First-principles data

When NaScS2 (R-3m) is calculated with QSGW, the calculated energy band gap is 3.83 eV.
We ran v2-sregTM on TaNb2Ni2Al7 (Cm) and found that its calculated energy band gap is 0.00 eV.
When RuPd5 (C2/m) (+1.6% [100] uniaxial strain) is calculated with DFT-LDA, the calculated energy band gap is 0.00 eV.
We ran GGA-PBEsol on Ni6CoSi7 (P4/mmm) (-1% biaxial strain in the (100) plane) and found that its calculated energy band gap is 0.00 eV.
When TlCuTiSe3 (P2_1/m) is calculated with HSE, the calculated energy band gap is 0.93 eV.
We ran GGA-PBEsol on Ge4SSe2Te (P2/m) and found that its calculated energy band gap is 0.00 eV.
We ran HSE on Ta5Pb (Cmmm) and found that its calculated energy band gap is 0.00 eV.
We ran HSE on Hf2IrSi2 (P4/mbm) (+4.5% shear, axes [100] and [001]) and found that its calculated energy band gap is 0.00 eV.
When Sr3GeO (Pnma) (+1.5% biaxial strain in the (001) plane, other dimensions held) is calculated with r2SCAN-L, the calculated energy band gap is 0.65 eV.
When Mg2Hg4SSe5 (P3m1) is calculated with ωB97X, the calculated energy band gap is 4.47 eV.
When Y3ZnGa2 (P4/mmm) is calculated with DFT-LDA, the calculated energy band gap is 0.00 eV.
We ran mBJ on BaCaZr2O6 (Amm2) and found that its calculated energy band gap is 4.32 eV.
When Fr3RbCu4 (Pmmm) (-1% (001) biaxial strain) is calculated with GGA-PBEsol, the calculated energy band gap is 0.00 eV.
We ran evGW0@r2SCAN on C10H6Cl2N2S2 (P-1) and found that its calculated energy band gap is 4.65 eV.
We ran HSE12 on ZrNi2Si2 (I4/mmm) (-2% (100) biaxial strain) and found that its calculated energy band gap is 0.00 eV.
We ran HSE on SiBi4Se7 (P-3m1) ((0001)-plane biaxial strain: -4.5%, cell clamped out of plane) and found that its calculated energy band gap is 0.49 eV.
We ran HSEsol on A15 Ti3Ir (Pm-3n) and found that its calculated energy band gap is 0.00 eV. In experiments on Ti3Ir (Pm-3n), the band gap is 0 eV (a metal, no gap).
When NiPtO4 (P-3m1) (-3% [0001] uniaxial strain, lateral dimensions fixed) is calculated with r2SCAN+SOC, the calculated energy band gap is 0.36 eV.
When Rb2CoF4 (I4/mmm) (+1% [110] uniaxial strain) is calculated with PBEsol+DMFT, the calculated energy band gap is 5.97 eV.
We ran rSCAN on ZnSb2O6 (C2/m) (in the ZnV2O6 lattice) and found that its calculated energy band gap is 1.46 eV. Experimentally, unstrained ZnSb2O6 (P42/mnm) has a band gap of 3.35 eV (powder, UV-vis diffuse reflectance).
We ran HSE on In3AsS3 (Cm) and found that its calculated energy band gap is 1.23 eV.
We ran HISS on C9H11ClN2O (P-1) (pressurized to 1.5 GPa) and found that its calculated energy band gap is 3.85 eV.
When PbGe3Se6 (Pm) is calculated with rev-vdW-DF2 (remark: doubtful: it relaxed to a cell whose proportions differ from the given one's by over 8%), the calculated energy band gap is 0.00 eV.
We ran HSE on Mg2Ni2Al (Immm) (+6.75% shear, axes [001] and [100]) and found that its calculated energy band gap is 0.00 eV.
We ran HISS on CF4 (C2/c) (at 4 GPa) and found that its calculated energy band gap is 14.18 eV.
We ran TASK on Ca3YNP2 (Immm) (+0.75% [001] uniaxial strain) and found that its calculated energy band gap is 1.56 eV.
We ran HSE12s on Sn4S2Se5Te (P3m1) and found that its calculated energy band gap is 0.00 eV.
When HfZr3O8 (P1) (-0.75% biaxial strain in the (001) plane) is calculated with HSE06@PBE, the calculated energy band gap is 5.93 eV.
When C23H12F3NO6Te4 (P-1) is calculated with DFT-LDA, the calculated energy band gap is 0.75 eV.
When In2Ga4PSb5 (Cm) (in the In2Al4PSb5 lattice) is calculated with HSE, the calculated energy band gap is 0.41 eV.
When AgCdHgBSe4 (I-4) (+3% [100] uniaxial strain) is calculated with revTPSS (remark: doubtful: the gap is so narrow that the bands may be crossed or inverted), the calculated energy band gap is 0.06 eV.
When thortveitite-type Sc2Ge2O7 (pressurized to 6 GPa) is calculated with BEEF-vdW, the calculated energy band gap is 4.54 eV.